Computed values

r²SCAN+U predicts that Ca4FeO5 [C2/m] has an E_f of -2.9 eV/atom.
r²SCAN gives RuMnBaP2 [#67] an E_f of -0.9 eV/atom.
r²SCAN predicts that BaBiF5 [P4/nmm] has an E_f of -3.3 eV/atom.
r²SCAN+rVV10 predicts that Cu2TlSe2 [#139] has an E_f of -0.3 eV/atom. In experiments on Cu2TlSe2 (I4/mmm), the formation enthalpy is -118.6 kJ/mol (298 K, EMF of cells with a Cu+ solid electrolyte).
r²SCAN+rVV10 predicts that monoclinic sodium yttrium chloride has an E_f of -2.4 eV/atom.
r²SCAN gives breathing pyrochlore Cr4GaCuS8 an E_f of -1.0 eV/atom.
PBE predicts that CdKSb [#62] has an E_f of -0.4 eV/atom.
PBE predicts that Sn2K2S5 [#15] has an E_f of -0.8 eV/atom.
r²SCAN gives OsCr2V3Si2 [#25] (spin-paired calculation) an E_f of -0.4 eV/atom.
r²SCAN predicts that Co2CaN2 [#71] has an E_f of -0.2 eV/atom.
PBE gives hexagonal copper(I) ferrite an E_f of -0.9 eV/atom. Experiment gives CuFeO2 (R-3m) a formation enthalpy of -1.38 eV/atom (single crystal, 298 K).
r²SCAN predicts that Bi2AgNa3O6 [#5] has an E_f of -1.3 eV/atom.